{"formula": "NiMn2FeSe4", "sg": "I-4", "xc": "r²SCAN", "maximum local moment m_max [μ_B]": 4.18, "net magnetization [T]": 0.26, "magnitude of the spin polarisation P at the Fermi energy [%]": 100, "E(lowest non-FM order) − E(FM) [meV per magnetic atom]": -110}
{"formula": "YFe2GeSi", "sg": "I4mm", "xc": "r²SCAN", "maximum local moment m_max [μ_B]": 2.67, "net magnetization [T]": 0.74, "magnitude of the spin polarisation P at the Fermi energy [%]": 11, "E(lowest non-FM order) − E(FM) [meV per magnetic atom]": 37}
{"formula": "PbV3O6(PO4)", "sg": "Pna21", "xc": "r2SCAN+U", "remark": "the magnetic order is undecided", "maximum local moment m_max [μ_B]": 0.75, "net magnetization [T]": 0.10}
{"formula": "Na4FeO5", "sg": "P-1", "xc": "r2SCAN+U", "maximum local moment m_max [μ_B]": 2.44, "net magnetization [T]": 0.00, "E(lowest non-FM order) − E(FM) [meV per magnetic atom]": -8.8}
{"formula": "Ba2NiUO6", "sg": "Fm-3m", "xc": "r2SCAN+U", "remark": "the magnetic order is undecided", "maximum local moment m_max [μ_B]": 1.69, "net magnetization [T]": 0.16, "E(lowest non-FM order) − E(FM) [meV per magnetic atom]": 0.0}
{"formula": "KFeO", "sg": "I4/mmm", "xc": "r²SCAN", "maximum local moment m_max [μ_B]": 2.58, "net magnetization [T]": 0.00, "E(lowest non-FM order) − E(FM) [meV per magnetic atom]": -59}
{"formula": "V4Co2Ni3Si3", "sg": "C2", "xc": "r²SCAN", "maximum local moment m_max [μ_B]": 1.27, "net magnetization [T]": 0.00, "magnitude of the spin polarisation P at the Fermi energy [%]": 0.0, "E(lowest non-FM order) − E(FM) [meV per magnetic atom]": -25}
{"formula": "CePtSi2", "sg": "Cmcm", "expt.": "ordered moment 0.45 μB (for Ce, averaged over a spin-density wave, at 0.3 K, by neutron diffraction, on a polycrystal)", "xc": "PBE", "maximum local moment m_max [μ_B]": 0.43, "net magnetization [T]": 0.00, "magnitude of the spin polarisation P at the Fermi energy [%]": 0.0, "E(lowest non-FM order) − E(FM) [meV per magnetic atom]": -1}
{"formula": "ThScSb", "sg": "I4/mmm", "xc": "r²SCAN", "maximum local moment m_max [μ_B]": 0.57, "net magnetization [T]": 0.00, "magnitude of the spin polarisation P at the Fermi energy [%]": 0.0, "E(lowest non-FM order) − E(FM) [meV per magnetic atom]": -8}
{"formula": "CoB2O4", "sg": "Pc", "xc": "r2SCAN+U", "maximum local moment m_max [μ_B]": 2.53, "net magnetization [T]": 0.00, "E(lowest non-FM order) − E(FM) [meV per magnetic atom]": -8}
{"formula": "VMo(BO3)2", "sg": "R-3", "xc": "r2SCAN+U", "maximum local moment m_max [μ_B]": 1.84, "net magnetization [T]": 0.61, "E(lowest non-FM order) − E(FM) [meV per magnetic atom]": 3}
{"formula": "Li2FeO3", "sg": "C2/m", "xc": "r2SCAN+U", "maximum local moment m_max [μ_B]": 3.28, "net magnetization [T]": 0.00, "E(lowest non-FM order) − E(FM) [meV per magnetic atom]": -57}
{"formula": "KNaEuTaO5", "sg": "P4/nmm", "xc": "r²SCAN", "maximum local moment m_max [μ_B]": 6.03, "net magnetization [T]": 0.00, "E(lowest non-FM order) − E(FM) [meV per magnetic atom]": -3}
{"formula": "Ce3Si4", "sg": "Immm", "xc": "r²SCAN", "remark": "the magnetic order is undecided", "maximum local moment m_max [μ_B]": 1.03, "net magnetization [T]": 0.14, "magnitude of the spin polarisation P at the Fermi energy [%]": 25}
{"formula": "CrAsO4", "sg": "I41md", "xc": "PBE+U", "maximum local moment m_max [μ_B]": 2.36, "net magnetization [T]": 0.00, "E(lowest non-FM order) − E(FM) [meV per magnetic atom]": -8}
{"formula": "Mn3NiZnGa", "sg": "Amm2", "xc": "r²SCAN", "maximum local moment m_max [μ_B]": 3.82, "net magnetization [T]": 1.72, "magnitude of the spin polarisation P at the Fermi energy [%]": 14, "E(lowest non-FM order) − E(FM) [meV per magnetic atom]": 47}